{"compound": "CSi5", "space_group": "R32", "system": "(0001) biaxial strain, ε = +0.5%", "method": "r2SCAN", "computed bandgap [eV]": 0.5}
{"compound": "TiNbAlC", "space_group": "P-6m2", "method": "r2SCAN", "volume per atom [Å³ per atom]": 14}
{"compound": "Pb2SnTiO6", "space_group": "Fm-3m", "system": "(001) biaxial strain, ε = +2.25%", "method": "SevenNet-l3i5 (machine-learned potential)", "strain energy per atom [meV atom⁻¹]": 10.87, "average in-plane stress (tensile positive) [GPa]": 5.626}
{"compound": "ordered Sr2.5Ca0.5Cd2", "space_group": "P4/mmm", "system": "(001) biaxial strain, ε = +2%", "method": "SevenNet-0 (machine-learned potential)", "strain energy per atom [meV atom⁻¹]": 2.735, "average in-plane stress (tensile positive) [GPa]": 0.599}
{"compound": "RuP4", "space_group": "C222_1", "method": "BLYP", "volume per atom [Å³ per atom]": 17, "measured": "RuP4 (P-1): volume 15.44 Å³/atom (diffraction)"}
{"compound": "BeCdZnSe3", "space_group": "Imm2", "method": "PET-OMAD-S (machine-learned potential)", "remark": "without LO-TO splitting", "highest optical phonon frequency at Γ [cm-1]": 490}
{"compound": "Na2ZnSnSSe3", "space_group": "Cm", "method": "PBEsol", "modulus of rigidity (Hill average) [GPa]": 10.95, "E_Hill [GPa]": 29.66, "Poisson's ratio from the Hill-averaged bulk and shear moduli": 0.354, "polycrystalline longitudinal sound velocity [km s⁻¹]": 3.406, "transverse wave speed c_T in a polycrystalline solid [km s⁻¹]": 1.620}
{"compound": "Ta2Nb4FeIr", "space_group": "Pm", "method": "N12", "electronic density of states near the Fermi level (within about 0.2 eV) [states/eV per atom]": 0.689}
{"compound": "Hf2AuNiCu2In2", "space_group": "P-4m2", "method": "PBEsol", "elastic stiffness constant C33 [GPa]": 175.3, "elastic stiffness constant C44 [GPa]": 84.38, "Poisson's ratio from the Hill-averaged bulk and shear moduli": 0.348, "polycrystalline longitudinal sound velocity [km s⁻¹]": 4.168, "transverse wave speed c_T in a polycrystalline solid [km s⁻¹]": 2.014, "elastic-constant Debye temperature T_D [K]": 265.7}
{"compound": "ordered In0.625Ga0.375P", "space_group": "C2/m", "method": "r2SCAN", "modulus of rigidity (Hill average) [GPa]": 40.30, "E_Hill [GPa]": 104.1, "Poisson's ratio from the Hill-averaged bulk and shear moduli": 0.291, "polycrystalline longitudinal sound velocity [km s⁻¹]": 4.963, "transverse wave speed c_T in a polycrystalline solid [km s⁻¹]": 2.693, "elastic-constant Debye temperature T_D [K]": 333.7}
{"compound": "CrGaB2O6", "space_group": "R-3", "system": "ferromagnetic alignment", "method": "PBEsol", "total magnetic moment per atom [Bohr magnetons per atom]": 0.3}
{"compound": "TiMn4In", "space_group": "F-43m", "method": "PBEsol", "heat of formation [eV/atom]": -0.1}